Calculated properties

zincblende MgSe [F-43m, cubic] by PET-MAD-S 1.6 (machine-learned potential) → bulk modulus 47 GPa [experimental value: MgSe (Fm-3m): bulk modulus = 62.8 GPa (powder, energy-dispersive X-ray diffraction under pressure)]
YInAlN3 [P3m1] by B3LYP → calculated smallest direct gap 3.587 eV
Mo2S3Se [P3m1, trigonal] by optB88-vdW → V/N 19 Å3/atom
Sc2AlN3 [R3] by PBEsol → lowest ω_opt(Γ) (< 0 if imaginary) 130.2 cm⁻¹
zincblende CdSe by PW91 → G_VRH 14.64 GPa, polycrystalline Young's modulus (Hill) 39.86 GPa, elastic stiffness coefficient c11 59.02 GPa, elastic stiffness coefficient c12 42.39 GPa, elastic stiffness coefficient c44 21.38 GPa [experimental value: CdSe (F-43m): Young's modulus = 53 GPa (film, on GaSb (211)B substrate, nanoindentation); CdSe (P63mc): shear modulus = 15 GPa (polycrystal, 298 K)]
Sn3SSeTe [P3m1, trigonal] by LDA → V/N 26 Å3/atom
MoSn2 [P6222, hexagonal] by r²SCAN → V/N 19 Å3/atom
CuAu-ordered Ga2PAs, ε_biax = +1% in the (001) plane by PBE (remark: without LO-TO splitting) → ω_max(Γ) 326 cm⁻¹